First-principles data

crystal & symmetry & method & result & expt. \\
\hline
monoclinic Y$_{2}$O$_{3}$ & C2/m & r²SCAN & theoretical density 5.45 g/cm^3; decomposition energy (negative if stable) 34 meV per atom; atomisation energy per atom 7.19 eV/atom & density 5.43 g/cm³ (monoclinic); Y2O3 (Ia-3): cohesive energy 7.21 eV per atom (with the zero-point motion left in, extrapolated to 0 K, from enthalpies of formation and atomisation) \\
NiGa$_{2}$ & Fm$\bar{3}$m & r²SCAN & theoretical density 7.39 g/cm^3; atomisation energy per atom 3.76 eV/atom; density of states at the Fermi level 0.39 per eV per atom & - \\
MnHf$_{4}$N$_{5}$ & I4/m & r²SCAN & theoretical density 12.17 g/cm^3; decomposition energy (negative if stable) 21 meV per atom; atomisation energy per atom 6.94 eV/atom; density of states at the Fermi level 0.19 per eV per atom & - \\
Ba$_{3}$P$_{6}$O$_{6}$N$_{8}$ & P$\bar{3}$ & r2SCAN+rVV10 & theoretical density 4.50 g/cm^3; decomposition energy (negative if stable) -78 meV per atom; atomisation energy per atom 5.48 eV/atom & - \\
TaGaAs & C2/m & r²SCAN & theoretical density 11.07 g/cm^3; atomisation energy per atom 4.85 eV/atom; density of states at the Fermi level 0.243 per eV per atom & - \\
Co2Pt3 & R-3m & r²SCAN & theoretical density 16.85 g/cm^3; decomposition energy (negative if stable) 61 meV per atom; atomisation energy per atom 5.38 eV/atom; density of states at the Fermi level 0.83 per eV per atom & - \\
Sc$_{5}$Zr$_{2}$Ta$_{3}$Os$_{10}$ & R3m & r²SCAN & theoretical density 14.43 g/cm^3; decomposition energy (negative if stable) 0 meV per atom; atomisation energy per atom 7.42 eV/atom; density of states at the Fermi level 0.21 per eV per atom & - \\
TiW$_{4}$ & I4/mmm & r²SCAN & theoretical density 16.40 g/cm^3; decomposition energy (negative if stable) 44 meV per atom; atomisation energy per atom 7.35 eV/atom; density of states at the Fermi level 0.48 per eV per atom & - \\
WRh$_{7}$ & Fm$\bar{3}$m & r²SCAN & theoretical density 13.51 g/cm^3; decomposition energy (negative if stable) 54 meV per atom; atomisation energy per atom 5.85 eV/atom; density of states at the Fermi level 0.87 per eV per atom & - \\
MgZn$_{3}$TeS$_{3}$ & P3m1 & r2SCAN+rVV10 & theoretical density 4.14 g/cm^3; atomisation energy per atom 3.30 eV/atom & - \\
Co5Ge & P-62m & r²SCAN & theoretical density 9.13 g/cm^3; decomposition energy (negative if stable) 65 meV per atom; atomisation energy per atom 4.55 eV/atom; density of states at the Fermi level 0.86 per eV per atom & - \\
Ba$_{3}$Si$_{2}$O$_{7}$ & C2/c & r²SCAN & theoretical density 4.72 g/cm^3; decomposition energy (negative if stable) 72 meV per atom; atomisation energy per atom 6.13 eV/atom & - \\
Sr$_{3}$Ir$_{2}$O$_{9}$ & R$\bar{3}$c & r²SCAN & theoretical density 7.21 g/cm^3; decomposition energy (negative if stable) 26 meV per atom; atomisation energy per atom 5.09 eV/atom & - \\
Ba$_{3}$Ge$_{2}$N$_{4}$ & C2/m & r²SCAN & theoretical density 5.76 g/cm^3; atomisation energy per atom 4.21 eV/atom & - \\
zircon-type YVO$_{4}$ & - & r2SCAN+rVV10 & theoretical density 4.28 g/cm^3; decomposition energy (negative if stable) -192 meV per atom; atomisation energy per atom 6.78 eV/atom & density 4.23 g/cm³ (single crystal, 300 K) \\
ErMo$_{15}$C$_{8}$ & P1 & r²SCAN & theoretical density 9.24 g/cm^3; decomposition energy (negative if stable) 44 meV per atom; density of states at the Fermi level 0.51 per eV per atom & - \\